Simulation summary

When Fe4IrRhSi2 (P-4m2, #115) is calculated with PBEsol, the volume per atom is 11.8 Å³/atom.

We ran r²SCAN on Zn2SnPbAs2Sb2 (Ama2, #40) and found that its volume per atom is 29.0 Å³/atom.

We ran PET-OMat-S+D3(BJ) (machine-learned potential) on Cd2Zn2SeTe3 (Pmm2, #25) and found that its volume per atom is 29.8 Å³/atom.

When PbZnS2 (P4/mmm, #123) is calculated with SOGGA, the volume per atom is 20.8 Å³/atom.

We ran r²SCAN on CsCuSe (P63/mmc, #194) and found that its volume per atom is 28.5 Å³/atom.

We ran PBEsol on Fe4CoSe8 (C2/m) and found that its volume per atom is 15.9 Å³/atom.

When Cr2Fe (P-3m1) is calculated with r²SCAN, the volume per atom is 11.3 Å³/atom.

We ran PET-OMat-S (machine-learned potential) on NiCo2Ge2 (P4/mbm, #127) (at p = 10 GPa) and found that its volume per atom is 11.7 Å³/atom.

When Zr2CrAg (P4/mmm) (+1% biaxial strain in the (001) plane) is calculated with PBEsol, the volume per atom is 18.0 Å³/atom.

We ran PET-OMat-S (machine-learned potential) on NbCo3NiAg (R3m, #160) (at p = 6 GPa) and found that its volume per atom is 12.4 Å³/atom.

We ran r²SCAN on Ga3Al3As2Sb4 (P3m1, #156) and found that its volume per atom is 27.2 Å³/atom.

When Zn2AlNS2 (Cmc21, #36) is calculated with HSE06, the volume per atom is 16.3 Å³/atom.

We ran r²SCAN on AgZn2GaO4 (Ama2, #40) and found that its volume per atom is 12.7 Å³/atom.

We ran r²SCAN on Mg4HgSe5 (R-3m, #166) and found that its volume per atom is 21.2 Å³/atom.

We ran r2SCAN+D3(BJ) on TiSe5 (Cmcm, #63) (at p = 0.5 GPa) and found that its volume per atom is 23.7 Å³/atom.

We ran r2SCAN+D3(BJ) on CH4N2Se (Pmc21) (at 3 GPa) and found that its volume per atom is 9.7 Å³/atom.

When Be2BO3H (R-3c, #167) ((0001) plane strained biaxially by +3%) is calculated with r²SCAN, the volume per atom is 9.9 Å³/atom.

When unstrained PdSe2 (Pbca) is measured, the volume is 21.20 Å³/atom (diffraction). When pyrite-type PdSe2 (under uniaxial strain of -1% in the [010] direction) is calculated with TM, the volume per atom is 19.7 Å³/atom.

We ran r2SCAN+D3(BJ) on C7H5NS5 (P-1, #2) and found that its volume per atom is 13.7 Å³/atom.

When LiVSe2 (R3m, #160) ((0001) plane strained biaxially by +1.5%) is calculated with r²SCAN, the volume per atom is 17.3 Å³/atom.

When AlCu6 (C2/m) is calculated with MACE-MPA-0 (machine-learned potential), the volume per atom is 12.3 Å³/atom.

When Sr2CuPd3P4 (P-4m2) is calculated with r²SCAN, the volume per atom is 17.9 Å³/atom.

When Tl2NaLaF6 (I4/m) is calculated with PET-MAD-S 1.6 (machine-learned potential), the volume per atom is 18.2 Å³/atom.

When In3AlSb4 (Pmm2, #25) is calculated with r²SCAN, the volume per atom is 33.7 Å³/atom.

We ran vdW-DF-C09 on Pb3SeTe2 (P-3m1) and found that its volume per atom is 32.3 Å³/atom.

When NiGe2 (C2/m, #12) is calculated with SevenNet-0 (machine-learned potential), the volume per atom is 15.4 Å³/atom.

We ran r²SCAN on FeTi2Si2 (P4/mbm) (remark: doubtful) and found that its volume per atom is 14.0 Å³/atom.

We ran PET-OMat-S (machine-learned potential) on CsRbNiH4 (I-4m2) and found that its volume per atom is 21.9 Å³/atom.

We ran PBEsol on MgIn7La4Pt2Li2 (P1, #1) ((001) plane strained biaxially by -1.5%) and found that its volume per atom is 22.9 Å³/atom.

In experiments on C12H12Br2Cl2CuN2 (P-1), the volume is 12.40 Å³/atom (111 K, diffraction). We ran HSE06+D3 on C12H12Br2Cl2CuN2 (P-1, #2) and found that its volume per atom is 12.3 Å³/atom.

When Zr3Nb5Si8 (Pm, #6) is calculated with r²SCAN, the volume per atom is 16.1 Å³/atom.

When Ge2SnSSe5 (Cm, #8) is calculated with r2SCAN+D3(BJ), the volume per atom is 23.6 Å³/atom.